DFT results

compound; space group; lab value; method; result
spinel manganous ferrite; Fd-3m; volume 10.96 Å³/atom (diffraction); PBE; volume per atom 11 Å³ per atom
Bi12GeO20; I23; shear modulus 32 GPa, Young's modulus 82 GPa, Poisson's ratio 0.216 (cubic, single crystal, 295 K, Hill average of single-crystal constants, adiabatic, resonance), C11 128 GPa (single crystal, constant electric field), C12 30.5 GPa (single crystal, 300 K); HSE06; "polycrystalline shear modulus G 28.9 GPa; polycrystalline Young's modulus E 74.2 GPa; Poisson's ratio of a randomly oriented polycrystal 0.283; C11 119 GPa; C12 26.1 GPa; C13 26.1 GPa"
rock salt calcium monosulfide; Fm-3m; zone-centre TO phonon 229 cm⁻¹; r2SCANh; zone-center TO phonon frequency 230 cm-1
tetragonal dimolybdenum nitride; -; volume 11.76 Å³/atom (diffraction); r2SCAN+D4; volume per atom 12 Å³ per atom